* NbTaRuC [P-6m2]: PET-OMAD-S (machine-learned potential) isotropic shear modulus μ (Hill approximation) 93.87 GPa, VRH-averaged elastic modulus E 250.2 GPa, C11 416.7 GPa, C12 140.0 GPa, C13 168.2 GPa, C33 459.7 GPa
* CaAgCuSi2 [I-4m2], at 6 GPa: DFT (r2SCAN) min. optical phonon freq. at Γ (imag. as negative) 119.5 cm-1
* CaZr2Ir2 [I4/mmm]: DFT (r2SCAN) (remark: without LO-TO splitting) top zone-centre optical mode 234 cm-1
* Mg3Cu6Al2Ga [C2/m]: DFT-PBEsol calculated density 5.809 g/cc, average nearest-neighbor distance ⟨d_NN⟩ 2.600 Å, a-axis lattice constant 8.615 Å, lattice parameter b 5.923 Å, c-axis lattice parameter 6.720 Å, conventional-cell β 105.5 deg
* RaSrSeTe [R3m]: SCAN+rVV10 cell volume per atom 38 Å³/atom
* Tl2AlH5 [P4/mmm]: hybrid DFT (HSE06) bulk modulus B 24 GPa
* Zr4AlC2Sb [P-6m2]: DFT-PBEsol C33 240.4 GPa, C44 99.79 GPa, Poisson's ratio ν_H in the Hill approximation 0.250, polycrystalline longitudinal sound velocity 6.167 km/s, transverse acoustic velocity v_T in polycrystalline form 3.559 km/s, elastic Debye temperature θ_D 455.6 K
* LaAuGa2 [R-3m], biaxial ε_∥ = -3%, (0001) plane: MS-PBEl near-Fermi-level density of states (DOS, window half-width ≈ 0.2 eV) 0.486 states/eV per atom, ⟨v_F⟩ 5.739 10⁵ m/s, strain energy 21.06 meV atom⁻¹, ⟨σ_∥⟩ (tension positive) -5.430 GPa
* Ba3Al2 [P-3m1]: PET-OMAD-S (machine-learned potential) formation enthalpy 0.0 eV per atom
* CsClF6 [R-3], biaxial ε_∥ = -1.6%, (0001) plane: DFT (r2SCAN) (remark: without LO-TO splitting) top zone-centre optical mode 578 cm-1
* InGaSSe2 [Cc]: DFT-PBEsol effective mass of electrons 0.14 m_e
* BiSbSiO5 [Cm]: MACE-MPA-0+D3(BJ) (machine-learned potential) transverse acoustic velocity v_T in polycrystalline form 2.537 km/s, elastic Debye temperature θ_D 347.4 K
* Mo2GaC [C2/m]: DFT (r2SCAN) average distance from the Mo site to its 3 nearest neighbors 2.105 Å
* LaRhAsF [P4/nmm]: hybrid DFT (HSE06) near-Fermi-level density of states (DOS, window half-width ≈ 0.2 eV) 0.209 states/eV per atom
* CsKIn2Pb2 [P4mm]: hybrid DFT (HSE06) cell volume per atom 39 Å³/atom
* D019 MoCo3 [P63/mmc]: MACE-MPA-0 (machine-learned potential) formation enthalpy 0.0 eV per atom; vs expt.: formation enthalpy = -21.2 kJ/mol, or -0.05493 eV/atom (298 K, solid-electrolyte emf data)
* IrCu [I41/amd]: PET-OMat-S (machine-learned potential) cell volume per atom 13 Å³/atom
* BaLa2SnO6 [R3], -1.5% uniaxial strain along [0001]: DFT (r2SCAN) cell volume per atom 17 Å³/atom
* TbY2Si6 [R-3m]: DFT-PBEsol (remark: not the ground state) near-Fermi-level density of states (DOS, window half-width ≈ 0.2 eV) 1.098 states/eV per atom, spin polarization near the Fermi level -46.85 %, highest spin moment of any atom 5.798 μB
* CsCaBr2Cl [Cmmm]: optB88-vdW (remark: doubtful: it includes the strain energy of another functional's geometry) enthalpy of mixing ΔH_mix from the P4/mbm end members CsCaCl3 and CsCaBr3 1.231 meV atom⁻¹
* Pt4Pd3In [I4/mmm]: DFT-PBEsol bulk modulus B 228 GPa
* Ca4BiTe2Br [I4/mmm]: hybrid DFT (HSE06) cell volume per atom 32 Å³/atom
* YInO3 [Pnma], at 3 GPa: BLYP theoretical band gap E_g 3.0 eV; vs expt.: YInO3 (P63cm) at ambient pressure: band gap = 3.8 eV (powder, diffuse reflectance edge)
* Mo2IrNi [Cmmm]: DFT (r2SCAN) formation enthalpy -0.1 eV per atom
* Sc2InAlN4 [Cmmm], biaxial ε_∥ = -2%, (100) plane: DFT (LDA) theoretical lowest direct bandgap 0.596 eV
* ScPt2Pd [P4/mmm]: PET-OMat-S (machine-learned potential) ω_max(Γ) of the simulation cell 223.9 cm-1
* HfTiSi [I4/mmm]: mBEEF cell volume per atom 17 Å³/atom
* AuAlSe2 [R-3m]: HSE03+SOC theoretical band gap E_g 1.7 eV
* Ge5Sb3 [Pm-3m]: MS0 cell volume per atom 23 Å³/atom
* ZrNb2Si2 [P4/mbm]: PET-OMAD-S (machine-learned potential) isotropic shear modulus μ (Hill approximation) 100.6 GPa, VRH-averaged elastic modulus E 248.8 GPa, C11 304.9 GPa, C12 81.74 GPa, C13 96.86 GPa, C33 258.6 GPa
* CaGa3 [Pm-3m]: DFT (LDA) min. optical phonon freq. at Γ (imag. as negative) 82.11 cm-1
* elpasolite Cs2NaYF6 [Fm-3m]: HSE06@PBE theoretical band gap E_g 9.4 eV